{"formula": "Pt2TaMg", "sg": "P4/mmm", "xc": "GGA-PBEsol", "volume [Å³ per atom]": 15.7}
{"formula": "Ca2AgPt3", "sg": "R-3m", "xc": "SCAN+rVV10", "volume [Å³ per atom]": 18.5}
{"formula": "perovskite InLaO3", "case": "uniaxially strained by -0.75% along [100]", "xc": "HSE", "volume [Å³ per atom]": 14.0, "experiment": "unstrained InLaO3 (Pnma): volume = 13.97 Å³/atom (295 K, diffraction)"}
{"formula": "W4La2SiGe3C2", "sg": "I4mm", "xc": "r²SCAN", "volume [Å³ per atom]": 16.8}
{"formula": "AlIn2Y2N5", "sg": "R-3m", "xc": "HSE", "volume [Å³ per atom]": 12.4}
{"formula": "MoN2", "sg": "P-6m2", "case": "-2% biaxial strain in the (0001) plane", "xc": "OFR2", "volume [Å³ per atom]": 9.2}
{"formula": "InAl3P2Sb2", "sg": "Cm", "xc": "r2SCAN+SOC", "volume [Å³ per atom]": 25.8}
{"formula": "P", "sg": "R-3m", "xc": "LDA", "volume [Å³ per atom]": 21.9, "experiment": "P (Cmce): volume = 19.03 Å³/atom (293 K, diffraction)"}